DFT results

HSE06 hybrid DFT predicts that beta-elemental tin (I4₁/amd) (ε_[001] = +2.4%, uniaxial) has a calculated energy gap of 0.00 eV. As measured, unstrained Sn (I41/amd) has a band gap of 0 eV (a metal, no gap). r2SCAN meta-GGA predicts that Hf3Mo4N7 (C2/m) (on the lattice of Hf3V4N7) has a N(E) within ~0.4 eV of E_F of 0.427 states/eV per atom.